First-principles data

Q: What does PET-OMAD-S (machine-learned potential) give for Al₃Ag [C2/c, #15]?
A: The mean atomic volume is 16 A^3/atom.

Q: What does SOGGA11 give for Sr4BaS5 [I4/mmm]?
A: The mean atomic volume is 30 A^3/atom.

Q: What does hybrid DFT (HSE06) give for CoCr₂ [Fd-3m, #227] (-1% biaxial strain parallel to (111))?
A: The mean atomic volume is 11 A^3/atom.

Task: estimate the HSE12s+SOC result for In₄BAs₂PSb₂ [Cm, #8] (-2.4% biaxial strain parallel to (001)).
Answer: mean atomic volume 26 A^3/atom

Q: What does DFT (r2SCAN) give for Sc3AlO [Pm-3m]?
A: The mean atomic volume is 17 A^3/atom.

Q: What does r²SCAN+D3(BJ) give for Au₂MgF₈ [C2/m, #12] (-4.5% biaxial strain parallel to (001))?
A: The mean atomic volume is 13 A^3/atom.
As measured, unstrained Au2MgF8 (P21/c) has a volume of 14.02 Å³/atom (diffraction).

Task: estimate the AM05 result for AgSrSi₃ [I4mm, #107].
Answer: mean atomic volume 19 A^3/atom

Task: estimate the SevenNet-l3i5 (machine-learned potential) result for AgYS₂ [Pmm2, #25].
Answer: mean atomic volume 21 A^3/atom

Task: estimate the hybrid DFT (HSE06) result for AlCu₂ [Cmmm, #65] (remark: doubtful: it relaxed to a cell whose proportions differ from the given one's by over 8%).
Answer: mean atomic volume 13 A^3/atom

Q: What does HSEsol give for NiZn₂Ba [R3m, #160]?
A: The mean atomic volume is 22 A^3/atom.

Q: What does PET-OMat-S (machine-learned potential) give for Ga₃PSb₂ [I-4m2, #119]?
A: The mean atomic volume is 27 A^3/atom.

Q: What does DFT (r2SCAN) give for BeMgSe₂ [P-4m2, #115]?
A: The mean atomic volume is 21 A^3/atom.

Task: estimate the r²SCAN+rVV10 result for barium molybdate(VI) [I4₁/amd, #141].
Answer: mean atomic volume 19 A^3/atom
In the lab, BaMoO4 (I41/a) shows a volume of 16.67 Å³/atom (298 K, diffraction).

Q: What does r²SCAN+D3(BJ)-ATM give for GaInMg₂Ba [I4mm, #107]?
A: The mean atomic volume is 27 A^3/atom.

Task: estimate the hybrid DFT (HSE06) result for P2Te2O7 [C2/m].
Answer: mean atomic volume 17 A^3/atom

Q: What does PET-MAD-S 1.6 (machine-learned potential) give for ordered Cd₀.₂₅Zn₀.₇₅S [R3m, #160] (at 1.5 GPa)?
A: The mean atomic volume is 21 A^3/atom.

Q: What does PET-OMat-S (machine-learned potential) give for CoFe₂Au₆Zr₃ [C2/m, #12]?
A: The mean atomic volume is 17 A^3/atom.

Task: estimate the MS0 result for Ru₃P₂ [P-3m1, #164].
Answer: mean atomic volume 14 A^3/atom

Task: estimate the DFT (LDA) result for CoMoVTi [F-43m, #216].
Answer: mean atomic volume 13 A^3/atom

Task: estimate the DFT (LDA) result for Al₂Ga₂In₃As₇ [I-4m2, #119].
Answer: mean atomic volume 24 A^3/atom

Task: estimate the GFN1-xTB (tight binding) result for Pb₅SnTe₆ [P-31m, #162].
Answer: mean atomic volume 29 A^3/atom

Q: What does PET-OMAD-S (machine-learned potential) give for ZrSnNa₂Te₄ [P2/m, #10]?
A: The mean atomic volume is 30 A^3/atom.

Task: estimate the SevenNet-l3i5 (machine-learned potential) result for Ca6Bi3IBr2 [C2/m].
Answer: mean atomic volume 34 A^3/atom

Task: estimate the DFT (PBEsol) result for ordered CdS₀.₂Se₀.₆Te₀.₂ [Imm2, #44].
Answer: mean atomic volume 29 A^3/atom

Task: estimate the DFT (PBEsol) result for IrAl₂ [Pmmm, #47].
Answer: mean atomic volume 14 A^3/atom

Task: estimate the HISS result for VTi₂Si₂ [P4/mbm, #127] (under uniaxial strain of +0.5% in the [110] direction).
Answer: mean atomic volume 14 A^3/atom

Task: estimate the DFT (r2SCAN) result for Ca₄SeSF₄ [C2/m, #12].
Answer: mean atomic volume 18 A^3/atom

Q: What does hybrid DFT (HSE06) give for Ba2CaScSb2 [P-4m2]?
A: The mean atomic volume is 35 A^3/atom.

Q: What does DFT (PBEsol) give for ordered In₀.₅Al₀.₅N [P3m1, #156] (under uniaxial strain of -0.8% in the [1-100] direction)?
A: The mean atomic volume is 13 A^3/atom.

Task: estimate the DFT (r2SCAN) result for ordered Mg₀.₄Zn₀.₆O [Imm2, #44].
Answer: mean atomic volume 12 A^3/atom

Task: estimate the DFT (PBEsol) result for Sn₃Si₄C₃ [R3m, #160] (+1% biaxial strain parallel to (0001)).
Answer: mean atomic volume 18 A^3/atom

Task: estimate the B1WC result for AlZnBO₄ [I-4, #82].
Answer: mean atomic volume 10 A^3/atom